Simulation summary

Mg2SiO4 (P-3m1) (-1.2% uniaxial strain along [1-100]) was studied in hybrid DFT (HSE06), where its computed energy gap equals 6.70 eV. Measurements on unstrained Mg2SiO4 (forsterite, Pnma) find a band gap of 8.8 eV (298 K, approximate value).

Within PET-MAD-S 1.6 (machine-learned potential), Ge8S3Se4Te (R3m) is found to have an incompressibility of 31 GPa.

Within DFT-LDA, MgAu5 (P-62m) is found to have an electronic density of states near the Fermi level (within about 0.2 eV) of 0.270 states/eV per atom.

KIrTe2 (P-3m1) was studied in hybrid DFT (HSE06), where its computed smallest direct gap equals 1.891 eV.

Within SCAN, Ta4SbC2As (P-6m2) is found to have a V/N of 14.7 Å³/atom.

Au2SrSnCl6 (R-3) was studied in DFT (PBEsol), where its average high-frequency dielectric constant equals 4.186 and its mean long-wavelength refractive index equals 2.046.

InAl2As3 (Imm2) was studied in hybrid DFT (HSE06), where its computed smallest direct gap equals 1.909 eV.

Sr3Hf2TiPt6 (Cmmm) was studied in hybrid DFT (HSE06), where its computed energy gap equals 0.00 eV.

alpha-SnSe (Pnma) was studied in rVV10, where its V/N equals 28.9 Å³/atom. In experiments on SnSe (Fm-3m), the volume is 27.27 Å³/atom (diffraction).

NiAuBi2 (P-3m1) was studied in hybrid DFT (HSE06) (remark: doubtful: differences from other cells or methods may come from unequal k-meshes, smearings or other settings), where its minimum optical phonon frequency ω_min at the Γ point (imaginary modes negative) equals 76.37 cm⁻¹.

Pt2CoAl3 (P4/mmm) (+0.75% uniaxial strain along [110]) was studied in DFT (PBEsol) (remark: without LO-TO splitting), where its top zone-centre optical mode equals 348 cm⁻¹.

Sn2Cd2Se3Te (Pm) was studied in DFT-LDA, where its computed energy gap equals 0.00 eV.

Within r2SCAN+D3(BJ), Mg2BiSbO6 (R-3) is found to have a V/N of 13.0 Å³/atom.

TiVGe4 (F222) was studied in DFT (PBEsol), where its minimum optical phonon frequency ω_min at the Γ point (imaginary modes negative) equals 90.10 cm⁻¹, its λ equals 0.285 and its electron MFP at 300 K equals 9.322 nm.

Within DFT-LDA, gallium orthoarsenate (GaAsO4) (Cmmm) is found to have an aggregate shear-wave velocity V_S of 3.807 km/s and a θ_D^el of 598.9 K.

Mg2LaHgP3 (P63/mmc) was studied in BEEF-vdW, where its enthalpy of formation equals -0.70 eV atom⁻¹.

Within DFT (r2SCAN), D019 MoIr3 (+1.2% (11-20) biaxial strain) is found to have an electronic density of states near the Fermi level (within about 0.2 eV) of 0.589 states/eV per atom, a ΔE vs. the undeformed cell of 9.423 meV per atom and an avg. in-plane stress (+ = tension) of 8.621 GPa.

FeNbO4 (Cmmm) was studied in DFT (PBEsol) (remark: not the ground state), where its magnetic moment per atom equals 0.81 Bohr magnetons per atom.

AlLa (Pm-3m) (lattice parameters set to MgLa values) was studied in DFT (r2SCAN), where its bulk resistivity at room temperature equals 31.9 μΩ cm.

Within PET-OMat-S (machine-learned potential), CuZnGa (P-62m) is found to have a V/N of 14.5 Å³/atom.

Ru5Ni (P-6m2) (at 5 GPa) was studied in DFT (PBEsol) (remark: without LO-TO splitting), where its top zone-centre optical mode equals 286 cm⁻¹.

Within DFT (r2SCAN), AuSnSb (P3m1) (at 3 gigapascals) is found to have a minimum optical phonon frequency ω_min at the Γ point (imaginary modes negative) of 97.09 cm⁻¹.

LaSn2Sb (P4/mmm) was studied in MS-B86bl, where its electronic density of states near the Fermi level (within about 0.2 eV) equals 0.574 states/eV per atom.

Within DFT (r2SCAN), CsCdZn3As3 (Pmm2) is found to have a length of lattice vector a of 4.234 Å, a unit-cell parameter b of 4.310 Å, a unit-cell parameter c of 10.78 Å, a ρ of 5.624 g/cm³ and an average nearest-neighbor distance ⟨d_NN⟩ of 2.709 Å.

Within SOGGA, Ba2STe (R3m) is found to have a computed energy gap of 1.51 eV.

Within MACE-MPA-0 (machine-learned potential), Mg2ZnCdTe4 (I-4) is found to have a minimum optical phonon frequency ω_min at the Γ point (imaginary modes negative) of 44.17 cm⁻¹.

Mg4ZnS4Te (I-4) was studied in DFT-LDA, where its electron effective mass m* equals 0.19 m0.

Within DFT (PBEsol), lutetium(III) selenide (Lu2Se3) (R-3c) (remark: without LO-TO splitting) is found to have a top zone-centre optical mode of 200 cm⁻¹.

Pb4GeSe2Te3 (R3m) (on the lattice of Pb4SnSe2Te3) was studied in hybrid DFT (HSE06), where its computed smallest direct gap equals 0.953 eV.

Within MACE-MPA-0 (machine-learned potential), TaTiSi2C4 (P3m1) is found to have a minimum optical phonon frequency ω_min at the Γ point (imaginary modes negative) of 81.04 cm⁻¹.

La3CaMg2 (P4/mmm) was studied in DFT (r2SCAN) (remark: doubtful), where its bulk resistivity at room temperature equals 77.0 μΩ cm.

Within r2SCAN0, MgCd3HgSe5 (R3m) is found to have a computed smallest direct gap of 1.948 eV.